{"formula": "Al4Bi4GaInP2", "sg": "Cm, No. 8", "xc": "MACE-MPA-0+D3(BJ) (machine-learned potential)", "bulk modulus B [GPa]": 58}
{"formula": "Cr3NbHf2N6", "sg": "P3m1", "xc": "r²SCAN", "average DOS within approximately ±0.4 eV of the Fermi level [states/eV per atom]": 0.278, "spin polarization near the Fermi level [%]": 2.86, "max. atomic spin moment ms [μB]": 2.440}
{"formula": "Bi3SbSeTe5", "sg": "R3m, No. 160", "case": "(0001) biaxial strain, ε = +3%", "xc": "HSE06+D3", "calculated minimum direct band gap [eV]": 0.574, "strain-induced change in total energy [meV per atom]": 12.98, "average in-plane stress (tensile positive) [GPa]": 2.056}
{"formula": "BHf4O3", "sg": "Pm-3m, No. 221", "xc": "SevenNet-0 (machine-learned potential)", "Hill-averaged shear modulus GH [GPa]": 73.81, "Young's modulus (Voigt–Reuss–Hill average) [GPa]": 200.3, "stiffness matrix element C11 [GPa]": 389.5, "stiffness matrix element C12 [GPa]": 155.5, "stiffness matrix element C44 [GPa]": 53.75, "isotropic Poisson ratio (VRH)": 0.357}
{"formula": "Os7W6", "sg": "R-3m, No. 166", "xc": "GGA-PBEsol", "crystallographic density Dx [g/cm3]": 20.50, "average nearest-neighbor distance [Å]": 2.569, "lattice parameter a [Å]": 5.062, "unit-cell parameter c [Å]": 26.66, "avg. 1NN shell distance (Os site) [Å]": 2.713}
{"formula": "Cr5Ti3", "sg": "Im-3m, No. 229", "case": "in the V3Cr5 lattice", "xc": "GGA-PBEsol", "magnetic moment [μB/atom]": 0.00}
{"formula": "CaCd", "sg": "Fd-3m, No. 227", "xc": "r²SCAN", "average DOS within approximately ±0.2 eV of the Fermi level [states/eV per atom]": 0.140, "energy relative to the Pnma phase [meV per atom]": 75.95}
{"formula": "Ti3Co3Cu4", "sg": "P3m1", "xc": "GGA-PBEsol", "lattice parameter a [Å]": 2.565, "unit-cell parameter c [Å]": 21.69, "crystallographic density Dx [g/cm3]": 7.723, "average nearest-neighbor distance [Å]": 2.513}
{"formula": "Ag3In5", "sg": "Pmmm, No. 47", "xc": "r²SCAN", "calculated band gap [eV]": 0.00}
{"formula": "Br2Li5N", "sg": "Immm, No. 71", "case": "(001) biaxial strain, ε = +1.5%", "xc": "HSE", "lattice parameter a [Å]": 3.941, "unit cell dimension b [Å]": 6.108, "unit-cell parameter c [Å]": 11.64, "crystallographic density Dx [g/cm3]": 2.471, "average nearest-neighbor distance [Å]": 2.117, "minimum first-shell distance around Li [Å]": 1.910, "experiment": "Br2Li5N (Immm): a = 6.024, b = 11.796, c = 3.907 Å (powder X-ray diffraction, on the paper's own axes)"}
{"formula": "Al2O3", "sg": "Pnma", "xc": "HSE", "remark": "doubtful: a label or description may not fit the structure that was computed", "crystallographic density Dx [g/cm3]": 3.022, "unit-cell parameter c [Å]": 14.95, "experiment": "Al2O3 (phase not stated): density 3980 kg/m³, or 3.98 g/cm³ (ceramic, 99.5% Al2O3)"}
{"formula": "CMoSi2TiY2", "sg": "P1, No. 1", "xc": "HSE", "calculated band gap [eV]": 0.00}
{"formula": "Al3As3GaSb", "sg": "P3m1, No. 156", "case": "(0001) biaxial strain, ε = -1.2%", "xc": "MACE-MPA-0 (machine-learned potential)", "V/N [Å³/atom]": 24.5}
{"formula": "Ba2MnP2O8", "sg": "C2/m", "case": "+0.8% biaxial strain in the (001) plane", "xc": "r²SCAN", "magnetic moment [μB/atom]": 0.38}
{"formula": "F8SbTl", "sg": "Amm2, No. 38", "xc": "DSH", "calculated minimum direct band gap [eV]": 6.234, "median photon energy of the optical transitions [eV]": 15.97}
{"formula": "tungsten(VI) oxytetrabromide", "sg": "I4, No. 79", "case": "(001) biaxial strain, ε = -1.5%", "xc": "r2SCAN+rVV10", "CBM effective mass [m0]": 0.94}
{"formula": "Ga2AlP3", "sg": "Cm", "case": "-1% biaxial strain in the (010) plane", "xc": "GGA-PBEsol", "V/N [Å³/atom]": 19.9}
{"formula": "PbSe2Zn", "sg": "I-42d, No. 122", "xc": "GGA-PBEsol", "E_f [eV per atom]": -0.44}
{"formula": "CoNi4Cu3", "sg": "Cmmm", "case": "on the lattice of CoNi4Ag3", "xc": "GGA-PBEsol", "magnetic moment [μB/atom]": 0.50}
{"formula": "chalcopyrite zinc tin arsenide", "xc": "PET-OMAD-S (machine-learned potential)", "V/N [Å³/atom]": 25.1, "experiment": "volume 25.04 Å³/atom (diffraction)"}
{"formula": "O", "sg": "P42/mnm", "case": "at 6 GPa", "xc": "PET-OMat-S+D3(BJ) (machine-learned potential)", "remark": "doubtful: it relaxed to a cell whose proportions differ from the given one's by over 8%", "V/N [Å³/atom]": 12.5}
{"formula": "WMoRuNi", "sg": "Pmm2", "xc": "r²SCAN", "V/N [Å³/atom]": 13.9}
{"formula": "CoCu3Sn4", "sg": "P4/mmm, No. 123", "xc": "GGA-PBEsol", "V/N [Å³/atom]": 17.2}
{"formula": "Ga2InSe2Te", "sg": "P3m1, No. 156", "case": "(0001) biaxial strain, ε = +1%", "xc": "HSE06+D3", "lattice parameter a [Å]": 3.995, "unit-cell parameter c [Å]": 25.18, "crystallographic density Dx [g/cm3]": 5.152, "average nearest-neighbor distance [Å]": 2.576, "minimum first-shell distance around Se [Å]": 2.531, "maximum first-shell bond length around selenium [Å]": 2.630}
{"formula": "copper germanium selenide", "sg": "Fdd2, No. 43", "case": "pressurized to 6 GPa", "xc": "optB88-vdW", "average DOS within approximately ±0.4 eV of the Fermi level [states/eV per atom]": 0.114}
{"formula": "ReS3SeTi", "sg": "R3m, No. 160", "xc": "DFT-LDA", "calculated band gap [eV]": 0.00}
{"formula": "Cu3HgPd", "sg": "C2/c, No. 15", "xc": "MACE-MPA-0 (machine-learned potential)", "E_f [eV per atom]": 0.00}
{"formula": "Mo5NbW4", "sg": "P4/mmm, No. 123", "xc": "r²SCAN", "crystallographic density Dx [g/cm3]": 13.59, "average nearest-neighbor distance [Å]": 2.740, "lattice parameter a [Å]": 3.173, "unit-cell parameter c [Å]": 15.88, "mean distance between the niobium site and the 8 closest atoms [Å]": 2.779}
{"formula": "Ag2HgSiSe3Te", "sg": "Cm", "case": "+1.5% biaxial strain in the (010) plane", "xc": "vdW-DF3-opt1", "average DOS within approximately ±0.2 eV of the Fermi level [states/eV per atom]": 0.067}
{"formula": "Pd3V", "sg": "P63/mmc, No. 194", "xc": "MEAM (force field)", "V/N [Å³/atom]": 14.5, "experiment": "Pd3V (I4/mmm): volume 14.34 Å³/atom (diffraction)"}
{"formula": "AsB2Ga2In2Sb5", "sg": "Pmm2, No. 25", "case": "pressurized to 3 GPa", "xc": "HSE", "calculated minimum direct band gap [eV]": 0.525}
{"formula": "Mn6BGe2", "sg": "P-62m", "case": "+1% uniaxial strain along [11-20]", "xc": "GGA-PBEsol", "V/N [Å³/atom]": 11.1}